tetragonal BaBr2·2H2O (space group P4/nmm, tetragonal) / HISS / calculated HISS band gap: 5.65 eV / calculated HISS minimum direct gap minus fundamental gap: 0.13 eV
Li2MgGeO4 (space group Pmn21) / HISS / calculated HISS band gap: 6.86 eV / calculated HISS minimum direct gap minus fundamental gap: 0.00 eV [experimental value: band gap 5.47 eV (orthorhombic Pmn2_1, powder, 300 K, diffuse reflectance spectroscopy)]
cubic Sr2HfSiO6 (space group Fm-3m, cubic) / HISS / calculated HISS band gap: 6.89 eV / calculated HISS minimum direct gap minus fundamental gap: 0.00 eV